Within CHGNet 0.3.0 (machine-learned potential), TaW (No. 65) (remark: without LO-TO splitting) is found to have a highest phonon wavenumber at q = 0 (without LO–TO splitting) of 88 cm-1. L10 AuCu (-1% biaxial strain parallel to (001)) was studied in GGA-PBE (remark: without LO-TO splitting), where its highest phonon wavenumber at q = 0 (without LO–TO splitting) equals 187 cm-1. Within GGA-PBEsol, InWO3 (No. 221) (ε_[001] = -0.75%, uniaxial) (remark: without LO-TO splitting) is found to have a highest phonon wavenumber at q = 0 (without LO–TO splitting) of 516 cm-1. In4P3Sb (No. 38) was studied in r²SCAN (remark: without LO-TO splitting), where its highest phonon wavenumber at q = 0 (without LO–TO splitting) equals 308 cm-1. Within PET-MAD-S 1.6 (machine-learned potential), CsRbCl2 (No. 123) (remark: without LO-TO splitting) is found to have a highest phonon wavenumber at q = 0 (without LO–TO splitting) of 157 cm-1. Experiment gives AlN (F-43m) a highest zone-centre phonon of 646 cm⁻¹ (film, infrared spectroscopic ellipsometry). AlN (F-43m) (+1% biaxial strain in the (111) plane) was studied in PBE+D3(BJ)-ATM (remark: without LO-TO splitting), where its highest phonon wavenumber at q = 0 (without LO–TO splitting) equals 644 cm-1. Within SevenNet-l3i5 (machine-learned potential), TaCrC2 (No. 166) (remark: without LO-TO splitting) is found to have a highest phonon wavenumber at q = 0 (without LO–TO splitting) of 617 cm-1. Ta2MoHg (Fm-3m) was studied in GGA-PBE (remark: without LO-TO splitting), where its highest phonon wavenumber at q = 0 (without LO–TO splitting) equals 182 cm-1. Co5Ni2Cu (No. 156) was studied in PET-OMat-S (machine-learned potential) (remark: without LO-TO splitting), where its highest phonon wavenumber at q = 0 (without LO–TO splitting) equals 283 cm-1. Within Tersoff (force field), Si3Ge5 (No. 25) ((100) plane strained biaxially by +1.5%, remaining dimensions unchanged) (remark: without LO-TO splitting) is found to have a highest phonon wavenumber at q = 0 (without LO–TO splitting) of 471 cm-1. Within PET-OMAD-S (machine-learned potential), GeSi2 (Imm2) (remark: without LO-TO splitting) is found to have a highest phonon wavenumber at q = 0 (without LO–TO splitting) of 476 cm-1. As measured, ScN (Fm-3m) has a highest zone-centre phonon of 340.7 cm⁻¹ (film, spectroscopic ellipsometry). rocksalt scandium nitride (using the HfN cell parameters) was studied in MACE-MPA-0 (machine-learned potential) (remark: without LO-TO splitting), where its highest phonon wavenumber at q = 0 (without LO–TO splitting) equals 278 cm-1. Within PET-MAD-S 1.6 (machine-learned potential), Ru4GeSn3 (No. 146) (remark: without LO-TO splitting) is found to have a highest phonon wavenumber at q = 0 (without LO–TO splitting) of 246 cm-1. Within GGA-PBE, MoAlN2 (No. 156) (remark: without LO-TO splitting) is found to have a highest phonon wavenumber at q = 0 (without LO–TO splitting) of 722 cm-1. Within PET-OMat-S (machine-learned potential), RuCo3GeSi3 (R3) (remark: without LO-TO splitting) is found to have a highest phonon wavenumber at q = 0 (without LO–TO splitting) of 402 cm-1. Within GGA-PBEsol, AgCuS (Cmcm) (+3% biaxial strain in the (001) plane, other dimensions held) (remark: doubtful: it relaxed to a cell whose proportions differ from the given one's by over 8%; without LO-TO splitting) is found to have a highest phonon wavenumber at q = 0 (without LO–TO splitting) of 289 cm-1. Within MACE-MPA-0 (machine-learned potential), InGa5P5Sb (No. 156) (remark: without LO-TO splitting) is found to have a highest phonon wavenumber at q = 0 (without LO–TO splitting) of 356 cm-1. Within GGA-PBE, tetragonal rubidium tantalate (remark: without LO-TO splitting) is found to have a highest phonon wavenumber at q = 0 (without LO–TO splitting) of 600 cm-1. Experiment gives unstrained CuInO2 (3-layer polytype, R-3m) a highest zone-centre phonon of 678 cm⁻¹ (powder, Raman). 2H-copper indium oxide ((11-20) plane strained biaxially by +1.6%, remaining dimensions unchanged) was studied in GGA-PBE (remark: without LO-TO splitting), where its highest phonon wavenumber at q = 0 (without LO–TO splitting) equals 634 cm-1. Within LDA, Pb3Ge2 (No. 166) (remark: without LO-TO splitting) is found to have a highest phonon wavenumber at q = 0 (without LO–TO splitting) of 117 cm-1. Within GGA-PBE, AlB2-type titanium diboride (No. 191) (remark: without LO-TO splitting) is found to have a highest phonon wavenumber at q = 0 (without LO–TO splitting) of 881 cm-1. Experimentally, C (diamond, Fd-3m) has a highest zone-centre phonon of 1332 cm⁻¹ (single crystal, Raman). Within GGA-PBE, C (carbon) (No. 148) (remark: without LO-TO splitting) is found to have a highest phonon wavenumber at q = 0 (without LO–TO splitting) of 1250 cm-1. Within r²SCAN, cubic potassium antimonide (No. 225) (at 1 GPa) (remark: without LO-TO splitting) is found to have a highest phonon wavenumber at q = 0 (without LO–TO splitting) of 127 cm-1. Within PET-MAD-S 1.6 (machine-learned potential), PbHgSeTe (R3m) (remark: without LO-TO splitting) is found to have a highest phonon wavenumber at q = 0 (without LO–TO splitting) of 123 cm-1. Cs2PbGeO4 (No. 5) was studied in SevenNet-0+D3(BJ) (machine-learned potential) (remark: without LO-TO splitting), where its highest phonon wavenumber at q = 0 (without LO–TO splitting) equals 645 cm-1. KNaGeF6 (No. 216) (-1% biaxial strain parallel to (001)) was studied in GGA-PBE (remark: without LO-TO splitting), where its highest phonon wavenumber at q = 0 (without LO–TO splitting) equals 608 cm-1. Within MACE-MPA-0 (machine-learned potential), Cu4ICl3 (No. 215) (-1% biaxial strain parallel to (111)) (remark: without LO-TO splitting) is found to have a highest phonon wavenumber at q = 0 (without LO–TO splitting) of 200 cm-1. rhombohedral Ba2BiSbO6 (+0.8% biaxial strain parallel to (10-10)) was studied in MACE-MPA-0 (machine-learned potential) (remark: without LO-TO splitting), where its highest phonon wavenumber at q = 0 (without LO–TO splitting) equals 660 cm-1. WV2 (Fd-3m) was studied in GGA-PBE (remark: without LO-TO splitting), where its highest phonon wavenumber at q = 0 (without LO–TO splitting) equals 447 cm-1. Within GGA-PBEsol, Na3As-type sodium phosphide (remark: without LO-TO splitting) is found to have a highest phonon wavenumber at q = 0 (without LO–TO splitting) of 237 cm-1. PtPdNi2Ge4 (Pm) was studied in PET-OMat-S (machine-learned potential) (remark: without LO-TO splitting), where its highest phonon wavenumber at q = 0 (without LO–TO splitting) equals 252 cm-1. Within rVV10, PbCdSe2 (No. 123) (remark: without LO-TO splitting) is found to have a highest phonon wavenumber at q = 0 (without LO–TO splitting) of 119 cm-1.